First-principles data

* Nd₂(CN₂)NCl (Cmmm, #65): r2SCAN+rVV10 shear modulus 25 GPa, elastic modulus 70 GPa
* (110)-oriented inverse spinel MgIn₂O₄ surface (Imma, #74): r2SCAN+rVV10 (remark: may be polar) surface energy 1.99 J m-2
* Mn₃Ta₂O₈ (I4₁/a, #88): r2SCAN+U mass density 6.96 g/cm³, energy relative to competing phases 24 meV per atom
* α-ZrSi: r2SCAN line resistivity at 8 nm linewidth and 300 K (square cross-section, r2SCAN with any spin-orbit coupling correction) 54.4 uOhm cm, electron mean free time in the Drude model at 300 K 30.6 fs, electrical resistivity due to phonon scattering at 77 K in the Ziman approximation, using r2SCAN with any correction for spin-orbit interaction 1.94 uOhm cm, ħω_p (r²SCAN) 2.85 eV, phonon-limited TCR at 300 K (r2SCAN, including any SOC correction) 0.402 % per K, ρ_max/ρ_min over directions (r2SCAN, SOC-corrected where applicable) 1.07
* rhombohedral FeF₃ (R3̄c, #167): r2SCAN+rVV10 net magnetic moment μ 0.00 Bohr magnetons per atom
* CuCo2(PO4)2 (P21/c): r2SCAN+U shear modulus 30 GPa, elastic modulus 81 GPa
* (151)-oriented PrSn₂ surface (Cmmm, #65): r2SCAN electron work function 3.73 eV
* RbSmS₂ (R3̄m, #166): Boltzmann equation in r2SCAN proportion of κL due to wave-like phonon tunnelling at 300 K (Boltzmann equation, r2SCAN) 1.98 %, max-to-min anisotropy ratio of the phonon thermal conductivity at 300 K from r²SCAN BTE calculations 1.82, r2SCAN phonon thermal conductivity κph in the direction of poorest heat conduction at 300 K 2.34 W m⁻¹ K⁻¹, mean phonon Γ/ω at 300 K (r2SCAN BTE) 2.02 %, r2SCAN BTE lattice thermal conductivity at 300 K, averaged over x, y and z 3.62 W m⁻¹ K⁻¹
* ordered In₀.₇₅Al₀.₂₅P (I4̄2m, #121): r2SCAN mass density 4.23 g/cm³, energy relative to competing phases 3 meV per atom, cohesive energy 3.51 eV per atom
* HoBr₂F (P6₃/mmc, #194): r2SCAN+rVV10 mean atomic volume 23.2 Å^3/atom
* Ni₃Sn₄ (C2/m, #12): PBEsol mean atomic volume 17.5 Å^3/atom [expt.: volume 17.86 Å³/atom (diffraction)]
* Pr₃Mg₇In₄ (C2/m, #12): r2SCAN+rVV10 mean atomic volume 25.5 Å^3/atom
* pyrochlore Y2Ti2O7 (Fd-3m): HSE06 calculated minimum direct band gap 4.52 eV
* NaBC (P6₃/mmc, #194): r2SCAN formation energy from the elements -0.12 eV per atom
* MgNi₂Ge₂ (I4/mmm, #139): r2SCAN formation energy from the elements -0.23 eV per atom
* Na₃Si₃N₅ (P1̄, #2): r2SCAN mass density 2.85 g/cm³, energy relative to competing phases 56 meV per atom, cohesive energy 4.70 eV per atom
* LuZnAsO (P4/nmm, #129): r2SCAN mass density 8.30 g/cm³, energy relative to competing phases 20 meV per atom, cohesive energy 4.84 eV per atom
* PbSc₂S₄ (Pnma, #62): HSE06 calculated minimum direct band gap 2.61 eV
* (001)-oriented As₂S₃O₁₂ surface (P2₁/c, #14): r2SCAN+rVV10 surface energy 0.20 J m-2
* In2S3 (R-3c), (0001) surface: r2SCAN surface energy 0.24 J m-2
* hexagonal NbSi₂: r2SCAN line resistivity at 8 nm linewidth and 300 K (square cross-section, r2SCAN with any spin-orbit coupling correction) 34.0 uOhm cm, r2SCAN Drude scattering time τ of electrons at 300 K, including any SOC correction 13.2 fs, electrical resistivity due to phonon scattering at 77 K in the Ziman approximation, using r2SCAN with any correction for spin-orbit interaction 2.49 uOhm cm, ħω_p (r2SCAN, incl. any SOC correction) 3.47 eV, phonon-limited TCR at 300 K (r2SCAN, including any SOC correction) 0.411 % per K, ratio of the largest to the smallest principal resistivity 1.86
* MgTi₄N₅ (C2/m, #12), double counting: following, bands: r2scan, kelvin: 600, wavelength: 5000: r2SCAN+DMFT at 600 K with no U on the anions, paramagnetic, from the conductivity under 0.5 eV ħω_p (DMFT, σ(ω) integrated from 0 to 0.5 eV) 4.93 eV
* Tm₂RuZn₃ (R3̄m, #166): r2SCAN (remark: 4f moments left out) net magnetic moment μ 0.00 Bohr magnetons per atom
* ZrNbC2 (R-3m): r2SCAN root-mean-square band velocity at EF 7.03 10⁵ m/s